DFT results

| formula | symmetry | case | theory | remark | result | experiment |
|---|---|---|---|---|---|---|
| BaSiSe₃ | C2/m, No. 12 | - | PBEsol | - | average volume per atom 27.7 A^3/atom | - |
| Y3ScAs3S | Amm2 | - | PBEsol | - | formation energy from the elements -1.70 eV per atom | - |
| MgCd₃SSe₃ | R3m, No. 160 | +1% biaxial strain in the (0001) plane | r²SCAN | - | strain energy 1.525 meV/atom; mean in-plane stress σ∥ (positive = tensile) 0.886 GPa | - |
| NbNi₄ | I4/m, No. 87 | on the lattice of NbPt4 | r²SCAN | - | computed energy gap 0.00 eV | - |
| InGeCrF6 | P3 | - | rVV10 | - | highest spin moment of any atom 2.473 μB | - |
| KCN | Pmmn | - | r2SCAN+D3(BJ)-ATM | without LO-TO splitting | top zone-centre optical mode 2150 1/cm | - |
| Zr₂Zn₂Al₃In | Fmmm, No. 69 | - | HSE06 | - | B0 105 GPa | - |
| Au2AgZn | P4/mmm | - | rMS-RPBEl | - | average volume per atom 16.4 A^3/atom | - |
| CuGe2As3 | Cc | - | MACE-MPA-0 (machine-learned potential) | - | Hill shear modulus 19.01 GPa; Young's modulus E in the Hill approximation 51.08 GPa; VRH Poisson's ratio 0.344; polycrystalline longitudinal sound velocity 3.867 km s⁻¹; transverse acoustic velocity vT in polycrystalline form 1.888 km s⁻¹; Debye temperature from elastic constants 223.7 K | - |
| Ag₂HgGeSe₃Te | Cm, No. 8 | at 1 GPa | PET-OMAD-S+D3(BJ) (machine-learned potential) | without LO-TO splitting | top zone-centre optical mode 289 1/cm | - |
| PbCdSn₂Se₄ | C2/m, No. 12 | -1.5% biaxial strain in the (010) plane | HSE06 | - | computed energy gap 0.71 eV | - |
| KSrRhH₆ | F4̄3m, No. 216 | - | HSE06 | - | computed energy gap 4.39 eV | - |
| Zr₂O | P3̄m1, No. 164 | - | N12 | - | average volume per atom 15.7 A^3/atom | - |
| PdAu5 | Cmmm | - | PBEsol+SOC | - | D(E) averaged from about 0.2 eV below to about 0.2 eV above EF 0.337 states/eV per atom | - |
| In₃AlAsSb₃ | P3m1, No. 156 | - | r²SCAN | - | density ρ 5.261 g cm⁻³; mean nearest-neighbour distance 2.709 Å; lattice parameter a 4.476 Å; c 14.76 Å; mean In-site bond distance (CN = 4) 2.766 Å | - |
| Ti₆Ga₂BC | C2/m, No. 12 | - | PBEsol | - | D(E) averaged from about 0.4 eV below to about 0.4 eV above EF 0.717 states/eV per atom; Hill shear modulus 100.0 GPa; Young's modulus E in the Hill approximation 244.7 GPa; highest Γ-point phonon frequency of the simulation cell 634.9 1/cm; mixing energy relative to Ti₃GaC and Ti₃GaB in the Cmcm structure 3.295 meV/atom; VRH Poisson's ratio 0.223 | - |
| Ta3CN2 | Amm2 | - | r²SCAN | without LO-TO splitting | top zone-centre optical mode 754 1/cm | - |
| ZrSc₂Pt₃Pd₃In₃ | Imm2, No. 44 | - | HSE06 | - | average volume per atom 17.6 A^3/atom | - |
| SnSb2Te4 | R-3m | - | r2SCAN+rVV10 | - | formation energy from the elements -0.17 eV per atom | formation enthalpy -143.6 kJ/mol, or -0.2126 eV/atom (298 K, EMF measurements) |
| Zn6S2TeSe3 | P1 | +0.75% uniaxial strain along [001] | PBEsol | - | average volume per atom 22.1 A^3/atom | - |
| Na2CdSnTe4 | I-4 | - | r2SCAN+SOC | - | formation energy from the elements -0.64 eV per atom | - |
| AlB₇N₈ | P3m1, No. 156 | -1% biaxial strain in the (0001) plane | r²SCAN | - | lattice parameter a 2.593 Å; c 17.39 Å; density ρ 3.519 g cm⁻³; mean nearest-neighbour distance 1.574 Å; minimum distance from B to its nearest neighbors 1.532 Å; maximum distance from B to its first-shell neighbors 1.590 Å | - |
| Li₃Sb | Fm3̄m, No. 225 | - | optPBE-vdW | without LO-TO splitting | top zone-centre optical mode 329 1/cm | - |
| Zn2SeTe | R-3m | - | PBEsol | - | lowest q = 0 optical phonon frequency ν_opt (minus sign if imaginary) 43.81 1/cm | - |
| Ta2O5 | C2/m | - | rev-vdW-DF2 | - | average volume per atom 13.7 A^3/atom | Ta2O5 (Pmmm): volume 12.73 Å³/atom (diffraction) |
| Ge3SiC4 | Pm | - | PET-OMAD-S (machine-learned potential) | - | average volume per atom 12.0 A^3/atom | - |
| MnIr₇ | Fm3̄m, No. 225 | - | PBEsol+SOC | not the ground state | D(E) averaged from about 0.2 eV below to about 0.2 eV above EF 0.993 states/eV per atom; highest spin moment of any atom 2.728 μB; maximum magnitude of the site-projected orbital moment 0.133 μB | - |
| Ta₂Pt₂In | I4/mmm, No. 139 | - | BEEF-vdW | - | D(E) averaged from about 0.2 eV below to about 0.2 eV above EF 0.440 states/eV per atom | - |
| CsCl-type ScPd | - | - | WC | - | D(E) averaged from about 0.2 eV below to about 0.2 eV above EF 0.679 states/eV per atom; Fermi-surface average of vF 6.246 10⁵ m/s | - |
| CsRbCd₂P₂ | P4mm, No. 99 | on the lattice of CsRbCd2As2 | HSE06 | - | computed min. direct gap 1.157 eV | - |
| NiCu₇ | Fm3̄m, No. 225 | on the lattice of PdCu7 | LDA | - | magnetization M 0.00 Bohr magnetons per atom | - |
| Fe₄AsP | Imma, No. 74 | - | HSE06 | not the ground state; doubtful: it relaxed to a cell whose proportions differ from the given one's by over 8% | average volume per atom 14.0 A^3/atom | - |